- hexagonal Ca₃Ag₃SbP₂ (space group #189): PET-MAD-S 1.6 (machine-learned potential) volume 22 A^3/atom
- cubic CsKAgSbCl₆ (space group #216): PET-OMat-S (machine-learned potential) volume 31 A^3/atom
- monoclinic In₂BrCl (space group #6): DFT (r2SCAN) volume 31 A^3/atom
- orthorhombic TiNbSi₂ (space group #71): DFT (PBE) volume 15 A^3/atom
- rhombohedral InGaO₃ (space group #148): SevenNet-l3i5+D3(BJ) (machine-learned potential) volume 11 A^3/atom [measured: InGaO3 (P63/mmc): volume = 11.42 Å³/atom (diffraction)]
- trigonal In₉Al₂GaN₁₂ (space group #157): DFT (LDA) volume 14 A^3/atom
- BaSrFe4P3Br3 (space group Amm2): DFT (PBEsol) volume 21 A^3/atom
- monoclinic TaAsP (space group #12): MACE-MPA-0+D3(BJ) (machine-learned potential) volume 17 A^3/atom
- tetragonal Cu₂ZnZrS₄ (space group #121): PET-MAD-S 1.6 (machine-learned potential) volume 20 A^3/atom
- beta-gallium nitride: DFT (PBEsol) volume 11 A^3/atom [measured: GaN (P63mc): volume = 11.52 Å³/atom (diffraction)]
- Rb2HfI3Cl3 (space group Fmm2): DFT (PBE) volume 40 A^3/atom
- rhombohedral SnSiC₂ (space group #160): DFT (PBEsol) volume 13 A^3/atom